Calculated properties

Sc4AsP2Bi [P2/m] / PBEsol / theoretical VBM–CBM gap 0.00 eV
tetragonal CoRuTa4 [I422] / SG4 / theoretical VBM–CBM gap 0.00 eV
MgZn3O4 [P-43m], -4.5% uniaxial strain along [001] / HSE06 / theoretical VBM–CBM gap 2.97 eV [expt.: MgZn3O4 (alloy, P63mc): band gap 3.83 eV (film, optical absorption)]
monoclinic CGeSi4 [Cm] / r²SCAN+SOC / theoretical VBM–CBM gap 0.00 eV
tetragonal BiNa3S4 [I-42m], in the Ag3BiS4 lattice / HSE06 / theoretical VBM–CBM gap 2.57 eV
orthorhombic ordered GaAs0.75Sb0.25 [Amm2], in the In4As3Sb lattice / rSCAN / theoretical VBM–CBM gap 0.00 eV [expt.: GaAs0.75Sb0.25 (alloy, F-43m): band gap 1.08 eV (film, 300 K, photoemission)]
rhombohedral Cl6In2NaY [R3], in the NaScIn2Cl6 lattice / GW (G0W0 from HSE06) / theoretical VBM–CBM gap 5.71 eV
monoclinic AlGaIn4N6 [Pm] / r²SCAN+D3(BJ) / theoretical VBM–CBM gap 0.57 eV
NaLiSeO4 [I-4] / PBEsol / theoretical VBM–CBM gap 4.07 eV
orthorhombic InS3Sb [Cmc2_1] / HISS / theoretical VBM–CBM gap 1.42 eV
monoclinic AlBiO3 [C2/m], +2% (001) biaxial strain / r2SCAN / theoretical VBM–CBM gap 3.03 eV
cubic InO6RuSr2 [Fm-3m] / HSE06 (remark: not the ground state) / theoretical VBM–CBM gap 2.40 eV
rhombohedral Cl6InLi2Na [R3], -2.4% biaxial strain parallel to (10-10), zero out-of-plane strain / evGW@r²SCAN / theoretical VBM–CBM gap 7.36 eV
tetragonal CaSnTe2 [P4/mmm] / HSE06 / theoretical VBM–CBM gap 0.65 eV
CuZnSn2Sb4 [I-4], at 4.5 GPa / HSE06 / theoretical VBM–CBM gap 0.00 eV
Al4PAs2Sb [P-4m2], on the lattice of Ga4PAs2Sb / WC / theoretical VBM–CBM gap 0.98 eV
Ta5Ru [Cmmm], +1.5% uniaxial strain along [100] / HSE06 / theoretical VBM–CBM gap 0.00 eV
trigonal ordered Ge0.75Si0.25 [P3m1] / GW (G0W0 from HSE06) / theoretical VBM–CBM gap 0.96 eV
spinel Ga2O4Zn [Fd-3m] / HSE03 / theoretical VBM–CBM gap 4.14 eV
tetragonal Al3Fe4 [I4/mmm], uniaxial [001] strain of +4.5%, laterally clamped / HSE06 / theoretical VBM–CBM gap 0.00 eV
orthorhombic In4Sb3Se [Pmm2] / r2SCAN / theoretical VBM–CBM gap 0.00 eV
Cd3Se2Te [P3m1] / r²SCAN0 / theoretical VBM–CBM gap 1.90 eV
Ca3Zn [P-6m2] / HSE06 / theoretical VBM–CBM gap 0.00 eV
rhombohedral Mg4SSeTe2 [R3m] / r²SCAN+SOC / theoretical VBM–CBM gap 1.94 eV
tetragonal Sc2ZnZr [P4/mmm] / mBEEF / theoretical VBM–CBM gap 0.00 eV
tetragonal Au4HfMg2Zr [P4/mmm], in the Mg2HfZrRh4 lattice / HSE06 / theoretical VBM–CBM gap 0.00 eV
rhombohedral AlNb2V3 [R-3m], +2.4% biaxial strain parallel to (11-20), zero out-of-plane strain / HSE12s / theoretical VBM–CBM gap 0.00 eV
orthorhombic Cu2ScTi [Pmma] / HSE06 / theoretical VBM–CBM gap 0.00 eV
trigonal ordered PtSe1.2Te0.8 [P3m1], P = 1 GPa / rVV10 / theoretical VBM–CBM gap 0.00 eV
trigonal Al2Ga4N5Sb [P3m1] / HSE06 / theoretical VBM–CBM gap 0.00 eV
monoclinic BaC2 [C2/m] / DD-r²SCANH / theoretical VBM–CBM gap 4.65 eV
monoclinic Cl4In2KTl [P2/m], in the RbTlIn2Cl4 lattice / r²SCAN+rVV10 / theoretical VBM–CBM gap 2.19 eV